Calculated properties

Calculations on LaIrCuZn in R3m with r2SCAN meta-GGA yield a bulk modulus B$_0$ of 91 GPa.
Calculations on AlGa$_3$TiO$_8$ in Cm with DFT (PBEsol) yield an ε$_s$ of 33.2.
Calculations on SrCo2As2 in I4/mmm with DFT (PBEsol) (remark: without LO-TO splitting) yield an ω$_{max}$(Γ) of 287 cm^-1.
Calculations on Ca$_2$Sc$_6$O in Fm-3m with MACE-MPA-0 (machine-learned potential) (remark: without LO-TO splitting) yield an ω$_{max}$(Γ) of 298 cm^-1.
Calculations on Li$_2$PtH$_6$ in Fm-3m (+3.6% equibiaxial strain in (001)) with DFT (PBEsol) (remark: without LO-TO splitting) yield an ω$_{max}$(Γ) of 2130 cm^-1.
Calculations on NaTaO$_3$ in Cmmm with HSE06 hybrid DFT yield a formation energy per atom of -2.66 eV atom⁻¹. In the lab, NaTaO3 (orthorhombic perovskite, Pnma) shows a formation enthalpy of -1378 kJ/mol (powder, 298 K, oxide melt solution calorimetry with thermochemical cycle).
With DFT (PBEsol), we obtain for ZnSnCl6 in R-3 an ε$_s$ of 16.5.
Calculations on TiAs$_2$O$_6$ClF in P3 with HSE06+D3 yield a theoretical density of 3.081 g/cm3, an average nearest-neighbour interatomic distance of 1.733 Å, a lattice parameter a of 5.165 Å, a lattice constant c of 8.122 Å, an average F nearest-neighbor distance of 1.699 Å and an average Cl nearest-neighbor distance of 2.086 Å.
With PET-OMAD-S (machine-learned potential), we obtain for CsRbMgSe$_2$ in I-4m2 (remark: without LO-TO splitting) an ω$_{max}$(Γ) of 202 cm^-1.
With Stillinger-Weber (force field), we obtain for Cd5ZnSe2S2Te2 in Cm an average volume per atom of 27.8 Å³ per atom.
Calculations on CaIn2SnO6 in R3 with DFT (PBEsol) yield a C13 of 97.61 GPa, a C33 of 200.4 GPa, a C44 of 60.05 GPa, a polycrystalline Poisson's ratio ν (Hill average) of 0.322, a polycrystalline longitudinal elastic wave velocity v$_l$ of 6.097 km/s and a speed of sound (shear waves, polycrystal) of 3.127 km/s.
Calculations on SrCuBi in P-6m2 with r2SCAN meta-GGA yield an electronic density of states near the Fermi level (within about 0.2 eV) of 0.218 states/eV per atom and a Fermi-surface average of v$_F$ of 3.717 10⁵ m/s.
Calculations on CdMg3Se2STe in Cm with DFT (PBEsol) yield a formation energy per atom of -0.99 eV atom⁻¹.
With GAM, we obtain for Pb$_2$AlTaO$_6$ in Fm-3m (under 6 GPa) an average volume per atom of 12.2 Å³ per atom.
With r2SCAN meta-GGA, we obtain for BeHgCdS$_3$ in Imm2 a hole effective mass m$_h$* harmonically averaged over directions of 0.364 m_0.
With HSE06 hybrid DFT, we obtain for ScInS$_2$ in R3m an average volume per atom of 22.8 Å³ per atom.
With SCAN, we obtain for rhombohedral InGaAl₂N₄ in R3̄m a theoretical band gap of 2.65 eV.
With PET-OMat-S (machine-learned potential), we obtain for ordered Hg$_{0.25}$Mg$_{0.75}$Se in P-43m an average volume per atom of 27.9 Å³ per atom.
With HSEsol, we obtain for half-Heusler ScAuSn in F-43m a theoretical band gap of 0.30 eV.
Calculations on YZnNiSn$_2$ in I-4m2 with r2SCAN meta-GGA yield a lowest optical phonon frequency at Γ (imaginary shown as negative) of -55.37 cm^-1.
Calculations on Zr$_3$NbGa$_2$C$_2$ in P3m1 (same cell size and shape as Zr$_3$NbAl$_2$C$_2$) with HSE06 hybrid DFT yield an electronic density of states near the Fermi level (within about 0.2 eV) of 0.247 states/eV per atom.
Calculations on spinel Ni$_2$GeO$_4$ (under 12 GPa) with PET-OMat-S (machine-learned potential) (remark: without LO-TO splitting) yield an ω$_{max}$(Γ) of 769 cm^-1.
Calculations on ZnInAlTe4 in I-4 with HISS+SOC yield an elastic Debye temperature θ$_D$ of 200.7 K.
Calculations on NiPt$_3$Al$_8$ in Pm-3m with r2SCAN+rVV10 yield an average volume per atom of 16.5 Å³ per atom.
Calculations on CoNi$_4$Al$_5$ in P4/mmm with r2SCAN meta-GGA yield an average volume per atom of 11.6 Å³ per atom.
With DFT (PBEsol), we obtain for AlAgCu$_4$ in F-43m (remark: without LO-TO splitting) an ω$_{max}$(Γ) of 362 cm^-1.
With r2SCAN meta-GGA, we obtain for Ca$_3$PtO$_4$ in I4/mmm (remark: without LO-TO splitting) an ω$_{max}$(Γ) of 737 cm^-1.
Calculations on NiCu$_4$ in I4/m (+1.2% equibiaxial strain in (001)) with HSE06 hybrid DFT yield a theoretical band gap of 0.00 eV. When unstrained Cu0.8Ni0.2 (alloy) is measured, the band gap is 0 eV (metallic, no gap).
Calculations on Si$_7$C in Amm2 with r2SCAN meta-GGA yield an average volume per atom of 17.5 Å³ per atom.
Calculations on Ba$_3$MgO$_4$ in Pm-3m with r2SCAN+D4 (remark: doubtful: the cell and its end members may not have kept one structure) yield a mixing enthalpy with respect to Fm-3m MgO and Fm-3m BaO of 410.0 meV per atom.
Calculations on ZrGeO$_4$ in Cmmm with HSE06 hybrid DFT yield a theoretical band gap of 3.08 eV.
Calculations on TaMoAu$_2$ in Pmmm with DFT (PBEsol) (remark: without LO-TO splitting) yield an ω$_{max}$(Γ) of 205 cm^-1.